Al2Mg3Se6 in R3, #146, point defect Al_i (q = 0), supercell size: 33 atoms | rSCAN (remark: doubtful: the moment doesn't fit the electron count, so bands are partly filled on this k-mesh) | net spin moment of the cell: 0.556 μB | largest spin moment on one atom: 0.091 μB
MoTa2HfC4 in I-4m2, #119 | HSE06 hybrid DFT | bulk modulus: 326 GPa
TiTaSi in P4/mbm, #127 | r2SCAN meta-GGA | lattice constant a: 6.130 Å | lattice constant c: 5.004 Å | density: 9.074 g/cm³ | mean distance to the nearest neighbour: 2.571 Å | mean distance from Ti to its 15 nearest neighbours: 2.993 Å
Ca2ZnCdAsP in Pm | HSE06 hybrid DFT | formation energy: -0.79 eV per atom
CuIr4Y2P3 in P-4m2, #115, point defect Te_P (4-fold site), site fraction 1/12 | HSE06 hybrid DFT (remark: doubtful: the average over energy may be far from the value at the Fermi level itself, and can even change the other way) | density of states within about 0.4 eV of the Fermi level: 0.237 states/eV per atom
Al7Fe5La in C2, #5 | HSE06 hybrid DFT | density of states within about 0.4 eV of the Fermi level: 0.283 states/eV per atom | spin polarisation near the Fermi level: -22.04 % | largest spin moment on one atom: 2.935 μB
GaIn3La3 in P-1, #2, point defect N_i (q = 0), 28-atom supercell, referenced to the pure elements | GGA-PBEsol | formation energy: -1.79 eV
Mg3CdZn2Te6 in P1, Sb substituting for Te (site 5 of 6), 1 in 24 | GGA-PBEsol (remark: doubtful) | substitution energy: 2.02 eV
Ag5Pt3 in Cmmm, #65 | SevenNet-l3i5 (machine-learned potential) | volume: 17.1 Å³ per atom
ordered In0.75Ga0.25 in Fmmm, #69 | GGA-PBEsol | density of states within about 0.4 eV of the Fermi level: 0.410 states/eV per atom
ScInO3 in R3m, #160, (11-20) facet, 3.4 Å slab | DFT-LDA (remark: doubtful: it includes the strain energy of another functional's geometry) | surface energy: 1.31 J/m²
SnNbTa in I4mm, #107 | r2SCAN-L | density of states within about 0.2 eV of the Fermi level: 0.450 states/eV per atom | mean Fermi velocity: 4.507 10⁵ m/s
Pd3Ca2Sb2 in C2/m, #12, (100) facet, 14.9 Å slab | HISS | work function: 3.65 eV
Al2ZnBa in R-3m, #166 | GGA-PBEsol | volume: 25.2 Å³ per atom
Tl2S2Te in Cmc21, #36, (110) facet, 11.9 Å slab | mTASK | ionization energy: 4.35 eV
LaHS2 in P21/m, #11, (100) facet, 15.6 Å slab | GGA-PBEsol | electron affinity: 3.08 eV
NbHfBa2O6 in I4/mmm, #139, point defect Se_O, site fraction 1/18 | GGA-PBEsol (remark: doubtful: two programs disagree under PBEsol) | substitution energy: 5.55 eV
Al2ZnNi5 in Cmmm, #65, point defect V_Zn (q = 0), supercell size: 32 atoms | DFT-LDA | density of states within about 0.4 eV of the Fermi level: 0.647 states/eV per atom
Zr2Sb in I4/mmm, #139, (100) facet, 10.2 Å slab | r2SCAN+SOC | work function: 3.56 eV
ferroelectric LiTaO3 in R3c, Co substituting for Ta, 1 in 8 | LDA+U | net spin moment of the cell: 4 μB | largest spin moment on one atom: 2.672 μB
PtIrSc2 in P4/mmm, #123, (110) facet, 9.1 Å slab | HSE06 hybrid DFT (remark: doubtful) | density of states within about 0.2 eV of the Fermi level: 0.532 states/eV per atom
Co5Ni6Cu in Cmmm, Ga substituting for Co (site 2 of 3), 1 in 15 | r2SCAN meta-GGA | lattice constant a: 3.510 Å | lattice constant b: 10.36 Å | lattice constant c: 7.097 Å | mean distance from the doped site to its 12 nearest neighbours: 2.502 Å | change in volume per atom: 0.641 %
Zn3Ni4Mn2 in C2/m, #12 | AM05 (remark: doubtful: it includes the strain energy of another functional's geometry) | formation energy: -0.12 eV per atom
ZrNbNiSi2 in C2/m, (100) surface, 8.7 Å film | GGA-PBEsol | density of states within about 0.2 eV of the Fermi level: 0.739 states/eV per atom
PbN3Br in P21/m, #11 | TM (remark: doubtful) | hole mass (harmonic mean over directions): 1.047 m_e
Ga2InRhSc4 in R-3m, #166, (10-10) facet, 4.1 Å slab | HSE12s | density of states within about 0.2 eV of the Fermi level: 0.768 states/eV per atom
Cu2Mg5Ca in Immm, #71 | GGA-PBEsol | volume: 21.2 Å³ per atom
Ag3PS4 in Pmn21 | LMBJ | theoretical widest gap near the Fermi level: 2.180 eV | theoretical gap between filled and empty levels: 2.180 eV; vs experimental value: band gap = 2.43 eV (powder, diffuse reflectance)
Nb4Ba5LiO15 in R-3m, #166, point defect V_O (q = 0) (site 2 of 3), 25-atom supercell, referenced to the pure elements | r2SCAN+rVV10 | formation energy: 6.07 eV
Pt7Mg in Fm-3m, #225 | optB88-vdW | density of states within about 0.4 eV of the Fermi level: 1.027 states/eV per atom
Mg5Sb in Cmmm, #65, point defect Mn_Mg (site 2 of 3), site fraction 1/30 | MACE-MPA-0 (machine-learned potential) | substitution energy: 0.58 eV
Ni6Si7Ge in Pm | GGA-PBEsol | formation energy: -0.44 eV per atom